Calculated properties

When an As_Te center (site 2 of 4) in a sheet of BiSbSeTe2 (sublattice concentration 1/8) is calculated with PBE, the maximum spin magnetic moment on a single atom is 0.105 μB.

We ran PBE on a thin film exposing the (100) face of VO2 (t ≈ 9 Å, outermost O atoms replaced with Se) and found that its electron work function is 5.2 eV.

We ran LDA on the (0001) face of alpha-quartz SiO2 (5.5 Å slab) and found that its E_vac − E_VBM is 8.3 eV. In experiments on SiO2 (amorphous), the ionisation energy is 9.4 eV.

We ran PBEsol on a nanosheet of GaSe and found that its E_vac − E_VBM is 5.9 eV.

We ran r2SCAN on La4HfTi3O14 (space group R-3m) (remark: doubtful) and found that its effective mass of electrons is 1.11 m0.

When the (100) face of Ga2AlAs2Sb (space group I-4m2, #119) (8.4 Å slab) is calculated with PBEsol (remark: doubtful: it includes the strain energy of another functional's geometry), the γ_surf is 0.6 J/m^2.

We ran PBE on a neutral As_Al center (next to 4 P) in ordered Ga0.4Al0.6P0.6As0.4 (space group Cm, #8) (30-site supercell, all Δμ = 0 relative to the elemental phases) and found that its E_f is 2.6 eV.

We ran r2SCAN on the (11-20) face of ScAuSi (space group P-6m2, #187) (8.4 Å slab) and found that its density of electronic states g(E) within roughly 0.2 eV on either side of the Fermi level is 0.476 states/eV per atom.

When Ge3C (space group P3m1, #156) is calculated with PET-MAD-S 1.6 (machine-learned potential), the c44 is 52.24 GPa.

We ran MACE-MPA-0+D3(BJ) (machine-learned potential) on Al2NP (space group P3m1, #156) and found that its average volume per atom is 15 Å³/atom.

When the (110) surface of chalcopyrite CuInSe2 (space group I-42d) (8.2 Å film) is calculated with PBE, the E_vac − E_VBM is 4.8 eV. Measurements on CuInSe2 (I-42d) find an ionisation energy of 5.65 eV (single crystal, (011) face, photoelectron spectroscopy).

When BVS4 (space group I-4, #82) is calculated with PBE (remark: doubtful: it includes the strain energy of another functional's geometry), the ΔEf is -0.4 eV atom⁻¹.

We ran r2SCAN on ZrCl4 (space group P2/c, #13) (remark: doubtful) and found that its direction-averaged hole mass mh (harmonic mean) is 1.815 m0.

When CdSnSeTe (space group R3m, #160) is calculated with PET-MAD-S 1.6 (machine-learned potential), the ΔEf is -0.4 eV atom⁻¹.

We ran LDA on a neutral V_Si center in NiSi2 (space group Fm-3m, #225) (24-atom supercell, Si-rich conditions) (remark: doubtful: it includes the strain energy of another functional's geometry) and found that its E_f is 1.3 eV.

We ran PBEsol on the (0001) surface of Ni2Ga3 (space group P-3m1) (4.9 Å film) and found that its density of electronic states g(E) within roughly 0.2 eV on either side of the Fermi level is 0.574 states/eV per atom.